Computed values

Q: What does r2SCAN+rVV10 give for NbPt5Si2 (P4/mcc)?
A: The magnetization M is 0.00 μ_B/atom.

Q: What does r2SCAN give for ZnAl2P2S (Pmn2_1, no. 31)?
A: The ρ is 2.92 g cm⁻³ and the atomization energy per atom is 3.89 eV atom⁻¹.

Task: estimate the HSE06 result for magnesium selenide (Cmc2_1, no. 36).
Answer: calculated minimum direct band gap 3.00 eV
In experiments on MgSe (zinc blende, F-43m), the band gap is 4.05 eV (300 K).

Q: What does r2SCAN give for a (211)-oriented tetragonal strontium titanate surface (I4/mcm, no. 140)?
A: The surface energy per unit area is 1.23 J/m2.

Q: What does r2SCAN+rVV10 give for KLiZnGeAs4 (I-4, no. 82)?
A: The average volume per atom is 26.0 A^3/atom.

Task: estimate the r2SCAN result for CsSc16N16 (Cmmm, no. 65).
Answer: bulk elastic modulus 81 GPa

Q: What does r2SCAN give for Sc6Ir7Ga16 (Fm-3m, no. 225)?
A: The ρ is 9.63 g cm⁻³, the E_compound − E_competing phases is 58 meV per atom, the atomization energy per atom is 4.82 eV atom⁻¹ and the density of states at the Fermi energy is 0.52 per eV per atom.

Q: What does r2SCAN give for Ir3Cu3Ga8 (Pm-3m)?
A: The average volume per atom is 15.0 A^3/atom.

Q: What does r2SCAN give for MnAuTe4 (P21/c)?
A: The bulk elastic modulus is 43 GPa.

Q: What does r2SCAN give for Lu6Os6Ga17 (Fm-3m, no. 225)?
A: The formation energy per atom is -0.48 eV atom⁻¹.

Q: What does r2SCAN+rVV10 give for ScInSnS3 (P2_1/m, no. 11)?
A: The average volume per atom is 24.2 A^3/atom.

Task: estimate the HSEsol result for Sr3PbO4 (R3m, no. 160).
Answer: magnetization M 0.00 μ_B/atom

Q: What does r2SCAN give for the (001) surface of La7Sc8ThO24 (Pm)?
A: The surface energy per unit area is 1.25 J/m2.

Q: What does r2SCAN+rVV10 give for RuAlSb (Cmce, no. 64)?
A: The average volume per atom is 18.4 A^3/atom.

Task: estimate the r2SCAN result for rock-salt titanium nitride (Fm-3m, no. 225) (no spin).
Answer: average volume per atom 9.5 A^3/atom
Measurements on TiN (Fm-3m) find a volume of 9.49 Å³/atom (diffraction).

Task: estimate the HSE06 result for K4Na14Ba9O18 (C2/m).
Answer: calculated minimum direct band gap 4.04 eV

Q: What does r2SCAN+rVV10 give for PdInTe4 (P-1, no. 2)?
A: The formation energy per atom is -0.29 eV atom⁻¹.

Task: estimate the r2SCAN result for a (12-1)-oriented ScInAl2O6 surface (P2_1/m, no. 11).
Answer: surface energy per unit area 1.54 J/m2

Q: What does r2SCAN give for Ti28CuC24 (R-3, no. 148) (no spin)?
A: The formation energy per atom is -0.93 eV atom⁻¹.

Q: What does r2SCAN+U give for Ba6Mo5O20(AsO4) (P-1, no. 2)?
A: The G is 25 GPa and the Young's modulus (Y) is 66 GPa.

Task: estimate the r2SCAN result for Cs6Ga13Ge13As8 (F-43m).
Answer: bulk elastic modulus 52 GPa

Q: What does HSE06 give for NaGaO2 (Pna21)?
A: The calculated minimum direct band gap is 4.65 eV, the calculated band gap including spin-orbit coupling is 4.65 eV, the ρ is 3.91 g cm⁻³ and the E_compound − E_competing phases is -136 meV per atom.
Measurements on it find a density of 3.91 g/cm³ (β-NaFeO2 type).

Q: What does r2SCAN+U+rVV10 give for CuAl2Si4O12 (P-1, no. 2)?
A: The formation energy per atom is -2.88 eV atom⁻¹.

Task: estimate the r2SCAN result for HfNiAs (R3m, no. 160).
Answer: average volume per atom 15.6 A^3/atom